DFT results

When monoclinic ZrTiO4 (zirconium titanate) (P2/c, #13) is calculated with r²SCAN, the Young's modulus E is 229 GPa. Measurements on ZrTiO4 (alloy, Pbcn) find a Young's modulus of 161 GPa (impulse excitation on ceramics of several porosities).
When monoclinic B6 Nb5 Ni2 Tc1 (Cm, #8) is calculated with r²SCAN, the Young's modulus E is 461 GPa.